First-principles data

With HSE06+D3, we obtain for Xe [Im-3m, no. 229] a volume per atom of 73 Å3/atom.
With HSE06, we obtain for Na4TeO5 [I4, no. 79] a volume per atom of 13 Å3/atom. Experiment gives Na4TeO5 (P-1) a volume of 11.88 Å³/atom (diffraction).